α-bismuth oxide by r2SCANh => cell volume per atom 16.7 Å³ per atom [observed: volume = 16.51 Å³/atom (diffraction)]
Fe3Al2Si4 [#63] by PBE => cell volume per atom 12.5 Å³ per atom [observed: volume = 12.81 Å³/atom (293 K, diffraction)]
cubic lead fluoride by SCAN => zone-center TO phonon frequency 115 cm^-1 [observed: zone-centre TO phonon = 102 cm⁻¹ (fluorite, infrared-active F1u mode)]
copper by LAK => cell volume per atom 12.2 Å³ per atom [observed: volume = 11.83 Å³/atom (diffraction)]
alpha-tin selenide [#62] by r²SCAN => cell volume per atom 28.3 Å³ per atom [observed: SnSe (Fm-3m): volume = 27.27 Å³/atom (diffraction)]
type-II clathrate Na3Si17 by PBE0 => cell volume per atom 19.8 Å³ per atom
chalcopyrite cadmium silicon phosphide by PBE+D3 (remark: without LO-TO splitting) => highest phonon wavenumber at q = 0 (without LO–TO splitting) 484 cm^-1
2-manganese tetraphosphide, on the r2SCAN structure by GLLB-SC => computed band gap 1.01 eV [observed: MnP4 (monoclinic 8-layer (8L), C2/c): band gap = 0.28 eV (single crystal, thermal gap, twice the resistivity activation energy, resistivity vs temperature)]